Relaxed structures from a DFT study of interstitial Cu in ZnSe (F-43m)

They can include metastable forms and reference structures, such as a clean host or a free molecule. Learned potentials proposed many of the starting structures, and made any amorphous part.

A periodic cell (CuSe27Zn27, charge +1), relaxed in r2SCAN:
55
Lattice="-8.4998 0 8.4998 0 8.4998 8.4998 -8.4998 8.4998 0" pbc="T T T"
Zn -2.734 2.735 0.048
Zn -5.674 5.678 0.055
Zn -2.723 0.043 2.726
Zn -0.044 2.732 2.735
Zn -5.66 2.84 2.842
Zn -8.483 5.659 2.846
Zn -2.843 5.666 2.845
Zn -5.663 8.482 2.846
Se -4.247 4.241 4.251
Se -7.078 7.072 4.258
Se -9.907 9.901 4.258
Zn -5.673 0.052 5.675
Zn -8.486 2.841 5.666
Zn -2.839 2.84 5.661
Zn -11.223 5.697 5.688
Zn -5.663 5.661 5.665
Zn -0.05 5.679 5.676
Zn -8.483 8.487 5.665
Zn -2.843 8.484 5.665
Zn -5.692 11.233 5.694
Se -7.08 4.247 7.082
Se -9.9 7.108 7.118
Se -4.253 7.073 7.081
Se -12.74 9.922 7.088
Se -7.108 9.899 7.114
Se -9.924 12.736 7.085
Zn -5.665 2.842 8.485
Zn -8.487 5.66 8.49
Zn -2.844 5.66 8.483
Zn -11.341 8.526 8.521
Zn -5.66 8.486 8.487
Zn -8.52 11.348 8.521
Se -9.911 4.254 9.917
Se -12.738 7.083 9.927
Se -7.113 7.109 9.906
Se -15.554 9.878 9.892
Se -9.934 9.934 9.937
Se -4.254 9.902 9.914
Se -12.75 12.742 9.911
Se -7.083 12.735 9.928
Se -9.883 15.541 9.886
Zn -5.686 5.692 11.225
Zn -8.52 8.526 11.342
Zn -11.353 11.347 11.354
Se -9.923 7.083 12.742
Se -7.085 9.922 12.744
Se -15.655 12.726 12.725
Se -12.729 15.646 12.73
Se -12.756 9.903 12.76
Se -9.909 12.745 12.756
Cu -13.721 13.716 13.729
Se -9.889 9.879 15.561
Se -15.552 15.551 15.557
Se -12.72 12.725 15.663
Zn -16.972 16.974 16.975

A periodic cell (CuSe27Zn27, charge -1), relaxed in DD-RSH-CAM with forces of up to 0.18 eV/Å left:
55
Lattice="-8.4998 0 8.4998 0 8.4998 8.4998 -8.4998 8.4998 0" pbc="T T T"
Zn -5.704 5.703 0.051
Zn -2.784 0.092 2.79
Zn -8.423 5.711 2.77
Se -4.237 4.229 4.242
Se -7.059 7.094 4.244
Se -9.876 9.919 4.261
Zn -5.658 0.061 5.656
Zn -5.652 5.662 5.654
Zn -0.055 5.697 5.697
Zn -8.54 8.427 5.68
Zn -11.322 11.329 5.677
Zn -5.792 11.107 5.778
Se -7.07 4.233 7.063
Se -9.954 7.004 7.084
Se -4.238 7.099 7.056
Se -12.703 9.872 7.083
Se -9.883 12.718 7.086
Se -7.193 9.789 7.212
Zn -5.639 2.805 8.431
Zn -2.76 5.715 8.411
Zn -8.481 0.044 8.475
Zn -11.303 2.826 8.489
Zn -8.469 5.659 8.494
Zn -11.233 8.529 8.548
Zn -5.672 8.414 8.553
Zn -8.613 11.253 8.615
Se -12.625 12.696 9.665
Se -9.911 4.246 9.912
Se -12.73 7.089 9.907
Se -15.552 9.93 9.905
Se -4.254 9.921 9.878
Se -7.087 12.722 9.89
Se -9.889 15.622 9.889
Se -7.045 6.981 9.988
Se -10.037 9.967 10.057
Zn -8.528 8.515 11.233
Zn -13.937 14.058 11.235
Zn -8.495 2.825 11.306
Zn -11.334 5.675 11.333
Zn -14.138 8.497 11.321
Zn -5.671 11.333 11.321
Zn -12.004 12.091 11.983
Se -9.906 7.088 12.727
Se -7.08 9.881 12.703
Se -9.705 12.729 12.656
Se -12.71 15.758 12.728
Se -12.799 9.856 12.792
Se -15.716 12.712 12.837
Cu -13.446 13.276 13.458
Zn -11.229 14.108 13.993
Zn -11.322 8.501 14.127
Zn -8.445 11.313 14.126
Se -9.908 9.933 15.546
Se -15.574 15.606 15.57
Se -12.829 12.724 15.71

A periodic cell (CuSe27Zn27, net moment 1 μB), relaxed in DD-RSH-CAM:
55
Lattice="-8.4998 0 8.4998 0 8.4998 8.4998 -8.4998 8.4998 0" pbc="T T T"
Zn -0.067 0.06 0.072
Zn -2.796 2.798 0.065
Zn -5.686 5.684 0.055
Zn -2.787 0.058 2.794
Zn -0.062 2.794 2.798
Zn -8.514 5.689 2.845
Zn -5.689 8.512 2.847
Zn -5.682 2.85 2.859
Zn -2.855 5.685 2.858
Se -4.264 4.261 4.267
Se -7.095 7.09 4.264
Se -9.93 9.935 4.276
Zn -5.68 0 5.68
Zn -8.502 2.85 5.677
Zn -2.856 2.85 5.684
Zn -11.304 5.683 5.672
Zn -5.679 5.684 5.68
Zn -0.048 5.683 5.685
Zn -8.513 8.511 5.67
Zn -2.847 8.512 5.687
Zn -5.682 11.287 5.678
Se -7.093 4.261 7.094
Se -9.923 7.098 7.102
Se -4.261 7.092 7.096
Se -12.767 9.919 7.09
Se -7.107 9.912 7.108
Se -9.937 12.752 7.103
Zn -5.675 2.851 8.502
Zn -8.502 5.685 8.503
Zn -2.847 5.686 8.514
Zn -11.35 8.52 8.508
Zn -5.672 8.511 8.512
Zn -8.518 11.348 8.517
Se -9.929 4.283 9.93
Se -12.756 7.099 9.937
Se -7.1 7.099 9.925
Se -15.582 9.936 9.929
Se -9.928 9.92 9.93
Se -4.273 9.934 9.931
Se -7.101 12.75 9.941
Se -12.758 12.751 9.923
Se -9.93 15.584 9.929
Zn -5.676 5.683 11.312
Zn -11.342 11.348 11.34
Zn -8.508 8.52 11.351
Se -15.629 12.712 12.729
Se -12.707 15.617 12.711
Se -9.933 7.099 12.761
Se -12.752 9.914 12.752
Se -7.089 9.919 12.77
Se -9.918 12.749 12.757
Cu -14.179 14.166 14.18
Se -9.929 9.935 15.587
Se -12.729 12.716 15.629
Se -15.648 15.617 15.653

A periodic cell (CuSe27Zn27, charge +1), relaxed in HSE06:
55
Lattice="-8.4998 0 8.4998 0 8.4998 8.4998 -8.4998 8.4998 0" pbc="T T T"
Zn -0.075 0.071 0.072
Zn -2.783 2.782 0.075
Zn -5.678 5.684 0.083
Zn -2.786 0.072 2.787
Zn -0.075 2.784 2.784
Zn -5.681 2.859 2.857
Zn -8.499 5.676 2.859
Zn -2.857 5.683 2.861
Zn -5.676 8.501 2.86
Se -4.26 4.256 4.266
Se -7.09 7.086 4.267
Se -9.927 9.919 4.283
Zn -5.677 0.087 5.681
Zn -8.501 2.859 5.675
Zn -2.853 2.86 5.683
Zn -11.28 5.682 5.678
Zn -5.679 5.675 5.679
Zn -0.082 5.69 5.686
Zn -8.498 8.499 5.682
Zn -2.861 8.5 5.677
Zn -5.684 11.286 5.678
Se -7.093 4.256 7.096
Se -9.923 7.099 7.107
Se -4.266 7.085 7.093
Se -12.749 9.933 7.108
Se -7.103 9.92 7.104
Se -9.931 12.751 7.106
Zn -5.677 2.858 8.504
Zn -8.5 5.682 8.499
Zn -2.858 5.68 8.501
Zn -11.338 8.521 8.52
Zn -5.682 8.501 8.497
Zn -8.517 11.344 8.518
Se -9.928 4.275 9.931
Se -12.749 7.1 9.939
Se -7.106 7.101 9.923
Se -15.579 9.918 9.93
Se -9.929 9.929 9.932
Se -4.281 9.92 9.931
Se -7.101 12.748 9.935
Se -12.754 12.753 9.924
Se -9.927 15.569 9.933
Zn -5.684 5.683 11.28
Zn -8.519 8.522 11.339
Zn -11.346 11.345 11.341
Se -15.626 12.741 12.742
Se -12.75 15.609 12.749
Se -9.934 7.101 12.753
Se -12.755 9.918 12.759
Se -7.104 9.93 12.753
Se -9.925 12.748 12.755
Cu -14.177 14.145 14.182
Se -9.928 9.921 15.576
Se -12.736 12.734 15.624
Se -15.606 15.61 15.613

A periodic cell (CuSe27Zn27, atomic moments summing to 0.6 μB), relaxed in HSE06:
55
Lattice="-8.4998 0 8.4998 0 8.4998 8.4998 -8.4998 8.4998 0" pbc="T T T"
Zn -2.807 2.808 0.001
Zn -5.672 5.677 0.004
Zn -2.802 0.012 2.805
Zn -5.666 2.842 2.842
Zn -8.454 5.685 2.819
Zn -2.84 5.674 2.841
Zn -5.671 8.475 2.833
Zn -8.5 11.307 2.809
Se -9.919 9.918 4.249
Se -4.251 4.25 4.256
Se -7.087 7.089 4.267
Zn -5.666 0.008 5.667
Zn -8.469 2.83 5.671
Zn -2.841 2.841 5.669
Zn -11.199 5.717 5.7
Zn -5.669 5.675 5.671
Zn -8.52 8.501 5.664
Zn -2.833 8.479 5.671
Zn -5.757 11.172 5.754
Se -7.089 4.26 7.091
Se -4.263 7.09 7.09
Se -12.751 9.907 7.077
Se -9.91 12.749 7.07
Se -9.908 7.134 7.156
Se -7.174 9.874 7.182
Zn -8.493 0.008 8.494
Zn -5.673 2.827 8.466
Zn -8.505 5.66 8.514
Zn -2.813 5.687 8.454
Zn -5.66 8.498 8.524
Zn -11.345 8.569 8.567
Zn -8.578 11.357 8.579
Se -12.762 12.777 9.81
Se -9.922 4.238 9.926
Se -12.752 7.074 9.917
Se -7.143 7.128 9.921
Se -15.564 9.903 9.91
Se -4.243 9.918 9.923
Se -7.068 12.748 9.914
Se -9.898 15.573 9.903
Se -10.017 10.008 10.023
Zn -5.685 5.704 11.207
Zn -8.563 8.565 11.346
Zn -11.512 11.525 11.508
Se -12.735 15.614 12.746
Se -9.916 7.075 12.755
Se -12.793 9.844 12.792
Se -7.074 9.91 12.753
Se -15.614 12.727 12.763
Se -9.818 12.782 12.768
Cu -13.109 13.057 13.124
Zn -8.503 5.676 14.171
Se -9.907 9.904 15.567
Se -12.758 12.73 15.617
Se -15.579 15.581 15.581

A periodic cell (CuSe27Zn27, atomic moments summing to 0.6 μB), relaxed in HSE06:
55
Lattice="-8.4998 0 8.4998 0 8.4998 8.4998 -8.4998 8.4998 0" pbc="T T T"
Zn -5.687 5.684 0.045
Zn -0.068 0.062 0.073
Zn -2.793 2.795 0.068
Zn -2.786 0.061 2.792
Zn -0.065 2.792 2.795
Zn -8.515 5.689 2.845
Zn -5.687 8.512 2.846
Zn -5.683 2.85 2.858
Zn -2.855 5.688 2.858
Se -4.264 4.261 4.267
Se -7.095 7.09 4.264
Se -9.93 9.934 4.276
Zn -8.502 2.85 5.676
Zn -2.855 2.851 5.685
Zn -11.314 5.683 5.671
Zn -5.679 5.685 5.68
Zn -0.038 5.682 5.686
Zn -8.513 8.512 5.672
Zn -2.847 8.512 5.685
Zn -5.682 11.299 5.678
Se -7.093 4.261 7.094
Se -9.926 7.095 7.099
Se -4.261 7.091 7.097
Se -12.768 9.916 7.09
Se -7.104 9.915 7.105
Se -9.934 12.753 7.101
Zn -5.674 2.851 8.502
Zn -8.502 5.688 8.503
Zn -2.846 5.686 8.514
Zn -11.35 8.52 8.508
Zn -5.674 8.511 8.512
Zn -8.517 11.35 8.516
Se -9.928 4.283 9.93
Se -12.759 7.095 9.934
Se -7.097 7.095 9.93
Se -15.582 9.935 9.929
Se -9.928 9.92 9.93
Se -4.274 9.932 9.931
Se -12.759 12.752 9.925
Se -7.099 12.751 9.938
Se -9.93 15.585 9.929
Zn -5.674 5.682 11.321
Zn -11.343 11.35 11.342
Zn -8.508 8.52 11.351
Se -15.63 12.712 12.728
Se -12.708 15.619 12.712
Se -9.929 7.096 12.764
Se -12.755 9.916 12.755
Se -7.088 9.916 12.772
Se -9.921 12.751 12.759
Cu -14.179 14.166 14.18
Zn -14.179 16.994 14.181
Se -9.929 9.933 15.586
Se -12.728 12.715 15.631
Se -15.647 15.618 15.652

A periodic cell (CuSe27Zn27, charge -1), relaxed in HSE06:
55
Lattice="-8.4998 0 8.4998 0 8.4998 8.4998 -8.4998 8.4998 0" pbc="T T T"
Zn -5.71 5.707 0.057
Zn -2.783 0.093 2.789
Zn -8.427 5.71 2.774
Se -4.237 4.228 4.243
Se -7.061 7.091 4.244
Se -9.876 9.919 4.259
Zn -5.658 0.064 5.656
Zn -5.652 5.663 5.654
Zn -0.06 5.701 5.703
Zn -8.538 8.429 5.678
Zn -11.322 11.33 5.676
Zn -5.79 11.102 5.774
Se -7.067 4.231 7.061
Se -9.948 7.001 7.077
Se -4.238 7.095 7.058
Se -12.706 9.877 7.082
Se -9.889 12.721 7.088
Se -7.185 9.79 7.203
Zn -5.638 2.809 8.434
Zn -2.765 5.713 8.415
Zn -8.482 0.045 8.475
Zn -11.306 2.827 8.484
Zn -8.468 5.658 8.492
Zn -5.67 8.417 8.549
Zn -11.238 8.52 8.537
Zn -8.601 11.258 8.603
Se -12.634 12.705 9.675
Se -9.911 4.242 9.912
Se -12.735 7.088 9.912
Se -15.551 9.928 9.904
Se -4.252 9.92 9.879
Se -7.089 12.725 9.895
Se -9.887 15.619 9.888
Se -7.038 6.978 9.981
Se -10.003 9.937 10.022
Zn -8.517 8.506 11.238
Zn -13.937 14.063 11.244
Zn -8.49 2.826 11.309
Zn -11.335 5.676 11.333
Zn -14.141 8.497 11.326
Zn -5.671 11.335 11.321
Zn -12.006 12.095 11.984
Se -9.91 7.087 12.731
Se -7.078 9.886 12.707
Se -9.714 12.738 12.663
Se -12.711 15.763 12.73
Se -12.799 9.855 12.793
Se -15.72 12.716 12.855
Cu -13.436 13.259 13.451
Zn -11.236 14.113 13.992
Zn -11.327 8.502 14.13
Zn -8.448 11.319 14.125
Se -9.907 9.932 15.546
Se -15.575 15.607 15.572
Se -12.846 12.728 15.715

A periodic cell (CuSe27Zn27, atomic moments summing to 0.6 μB), relaxed in DD-RSH-CAM with forces of up to 0.17 eV/Å left:
55
Lattice="-8.4998 0 8.4998 0 8.4998 8.4998 -8.4998 8.4998 0" pbc="T T T"
Zn -2.826 2.829 0.015
Zn -5.678 5.684 0.018
Zn -0.147 0.007 0.147
Zn -2.831 0.017 2.831
Zn -5.67 2.841 2.841
Zn -0.013 2.828 2.827
Zn -8.499 5.671 2.839
Zn -2.84 5.677 2.843
Zn -5.674 8.506 2.838
Se -4.259 4.264 4.263
Se -7.093 7.095 4.266
Se -9.926 9.936 4.264
Zn -5.679 0.006 5.681
Zn -8.506 2.841 5.674
Zn -2.837 2.843 5.671
Zn -11.322 5.679 5.671
Zn -5.669 5.673 5.672
Zn -0.015 5.681 5.675
Zn -8.505 8.511 5.67
Zn -2.836 8.508 5.672
Zn -5.67 11.322 5.67
Se -7.094 4.265 7.096
Se -9.924 7.098 7.097
Se -4.259 7.097 7.095
Se -12.759 9.927 7.095
Se -7.093 9.93 7.099
Se -9.924 12.76 7.095
Zn -5.673 2.84 8.503
Zn -8.504 5.676 8.504
Zn -2.84 5.67 8.499
Zn -11.339 8.506 8.504
Zn -5.67 8.508 8.505
Zn -8.505 11.343 8.506
Se -9.928 4.276 9.929
Se -12.756 7.097 9.932
Se -7.096 7.1 9.929
Se -15.6 9.929 9.934
Se -9.927 9.928 9.928
Se -4.264 9.937 9.926
Se -12.764 12.754 9.93
Se -7.091 12.759 9.929
Se -9.982 15.548 9.982
Zn -5.67 5.679 11.322
Zn -8.505 8.509 11.341
Zn -11.338 11.339 11.34
Se -15.618 12.736 12.738
Se -12.731 15.62 12.734
Se -9.927 7.098 12.76
Se -12.758 9.926 12.761
Se -7.093 9.928 12.765
Se -9.928 12.756 12.767
Cu -14.18 14.185 14.178
Se -9.934 9.931 15.603
Se -12.738 12.739 15.622
Se -15.672 15.647 15.675
